{"compound": "Ga5AlP3As3", "space_group": "Pmm2", "system": "-2% uniaxial strain along [001]", "method": "DFT (PBE)", "electron effective mass [electron masses]": 0.31}
{"compound": "ordered Ge0.25Si0.75", "space_group": "C2", "system": "-4.5% biaxial strain in the (001) plane", "method": "DFT (PBEsol)", "volume [Å³ per atom]": 21}
{"compound": "CuO", "space_group": "P4/nmm", "method": "DFT (LDA)", "volume [Å³ per atom]": 10, "expt.": "CuO (C2/c): volume = 9.85 Å³/atom (diffraction)"}
{"compound": "ordered Hf0.8Zr0.2Se2", "space_group": "P-3m1", "system": "-1.6% biaxial strain in the (0001) plane", "method": "r²SCAN+D3(BJ)", "lattice constant a [Å]": 3.692, "lattice constant c [Å]": 31.18, "density [g/cm³]": 7.196, "mean distance to the nearest neighbour [Å]": 2.655, "shortest distance from Se to its first shell of neighbours [Å]": 2.651, "longest distance from Se to its first shell of neighbours [Å]": 2.670}